1. YHf2N3 (#12): r²SCAN cell volume per atom 12.4 Å3/atom
2. W3Mn3B4 (Amm2): r²SCAN cell volume per atom 10.3 Å3/atom
3. C6ON4 (#14): r2SCAN+rVV10 cell volume per atom 13.9 Å3/atom; vs expt.: volume = 14.86 Å³/atom (100 K, diffraction)
4. LaMnSbO6 (#149): r2SCANh cell volume per atom 13.1 Å3/atom
5. cubic LaTiO3 (#221): r²SCAN cell volume per atom 12.2 Å3/atom; vs expt.: volume = 12.05 Å³/atom (diffraction)
6. La3AgGeS7 (#173): r2SCANh cell volume per atom 23.3 Å3/atom
7. Cu2ZnSiTe2S2 (Fmm2): r2SCAN+rVV10 cell volume per atom 21.8 Å3/atom
8. MgBeTe2 (#122): HSE cell volume per atom 27.5 Å3/atom
9. AgCuCdSiSe4 (#7): r2SCAN+rVV10 cell volume per atom 23.6 Å3/atom
10. PbGeS2 (P21/m): r2SCAN+rVV10 cell volume per atom 23.8 Å3/atom
11. Mg3Fe4V6O24 (#2): r2SCAN+U cell volume per atom 12.5 Å3/atom
12. Ho3ZnN (Pnma): r²SCAN cell volume per atom 20.6 Å3/atom
13. Ti3AlC2 MAX phase: r2SCAN+rVV10 cell volume per atom 12.6 Å3/atom
14. Fe5GaAl4 (Pmmm): r²SCAN cell volume per atom 12.6 Å3/atom
15. Mo2IrB2 (#58): r²SCAN cell volume per atom 11.2 Å3/atom; vs expt.: volume = 11.20 Å³/atom (diffraction)
16. K2MoS4 (Pnma): r²SCAN cell volume per atom 28.4 Å3/atom; vs expt.: volume = 27.52 Å³/atom (153 K, diffraction)
17. TiRh3Zn2 (#65): r2SCAN+rVV10 cell volume per atom 13.5 Å3/atom
18. PSe (#14): r2SCAN+rVV10 cell volume per atom 26.4 Å3/atom
19. EuPd3B (#221): r2SCAN+rVV10 cell volume per atom 16.1 Å3/atom; vs expt.: volume = 14.78 Å³/atom (diffraction)
20. InGaTe3 (Cc): r2SCAN+rVV10 cell volume per atom 33.5 Å3/atom
21. Fe3Ni3Pt2 (#47): r²SCAN cell volume per atom 12.4 Å3/atom
22. Hf3Ti2Ge3 (#193): GGA-PBEsol cell volume per atom 17.2 Å3/atom
23. Hf8SbTe7Se32 (#12): LDA cell volume per atom 24.8 Å3/atom
24. Ni5Zn (#65): r²SCAN cell volume per atom 10.8 Å3/atom
25. NaTiSi2O6 (#15): r²SCAN cell volume per atom 11.0 Å3/atom; vs expt.: volume = 10.93 Å³/atom (240 K, diffraction)
26. Ta27N28 (#187), non-spin-polarized: r²SCAN cell volume per atom 10.7 Å3/atom
27. HfTi3C4 (C2/m): r²SCAN cell volume per atom 10.8 Å3/atom
28. HfP2O6F2 (#164): r2SCAN+rVV10 cell volume per atom 13.3 Å3/atom
29. Zr7VMo8O32 (#5): r2SCAN+U cell volume per atom 10.5 Å3/atom
30. InSi6Te8 (#148): r2SCAN+rVV10 cell volume per atom 29.9 Å3/atom
31. Pd3Ag5 (#65): r²SCAN cell volume per atom 16.3 Å3/atom
32. ScRuZn2 (Fm-3m): r²SCAN cell volume per atom 15.1 Å3/atom